[rVV10] Ca2BiNbO6 (Pmm2, No. 25): volume = 16.8 Å³/atom
[GGA-PBEsol] cubic CsPbBr3 (Pm-3m), +3% uniaxial strain along [110]: volume = 40.6 Å³/atom; vs measured: unstrained CsPbBr3 (Pm-3m): volume = 40.45 Å³/atom (diffraction)
[PET-MAD-S 1.6+D3(BJ) (machine-learned potential)] LiHgP (F-43m), +1% biaxial strain in the (111) plane: volume = 18.8 Å³/atom
[LDA] Ta2SiGe (Pmmm, No. 47): volume = 15.6 Å³/atom
[GGA-PBEsol] rocksalt AgCl, started as rocksalt: volume = 20.2 Å³/atom; vs measured: volume = 21.33 Å³/atom (diffraction)
[rev-vdW-DF2] PbZnS2 (P-6m2, No. 187), at 0.5 GPa: volume = 27.5 Å³/atom
[r²SCAN] Cd2ZnO3 (C2/m, No. 12): volume = 13.4 Å³/atom
[GGA-PBEsol] wurtzite CdO, +1% biaxial strain in the (11-20) plane: volume = 16.4 Å³/atom; vs measured: unstrained CdO (Fm-3m): volume = 12.94 Å³/atom (diffraction)